CaCu5-type YNi₅, (0001) biaxial strain, ε = +3%
functional: GGA-PBEsol
mean atomic volume: 13.5 Å³/atom
experiment: unstrained YNi5 (P6/mmm): volume 13.58 Å³/atom (diffraction)

RuCo₂NiSi₈ (C2/m, no. 12)
functional: MACE-MPA-0 (machine-learned potential)
enthalpy of formation: -0.42 eV/atom

HfSn₃C₄ (P-43m, no. 215)
functional: RPBE
remark: doubtful: it includes the strain energy of another functional's geometry
enthalpy of formation: 0.51 eV/atom

NbW₃Se₈ (Pmm2, no. 25)
functional: GFN1-xTB (tight binding)
near-Fermi-level density of states (DOS, window half-width ≈ 0.4 eV): 0.304 states/eV per atom
arithmetic mean of the Voigt and Reuss shear moduli: 32.58 GPa
Hill-averaged Young's modulus: 81.23 GPa

CdCaCl₄, two-dimensional crystal
functional: PW91
E_vac − E_VBM: 8.11 eV

Ba3HfSn2O9 (P4/mmm)
functional: MACE-MPA-0 (machine-learned potential)
bulk modulus B_0: 141 GPa

CoZnO3 (R-3), +1% uniaxial strain along [0001]
functional: GGA-PBEsol
largest on-site spin moment: 0.657 Bohr magnetons
strain-induced change in total energy: 0.362 meV atom⁻¹
σ_uniaxial (tensile > 0): 1.821 GPa

ZnCuO2 (P4/mmm), on the lattice of ZnCdO2
functional: HSE
total magnetic moment per atom: 0.25 μB/atom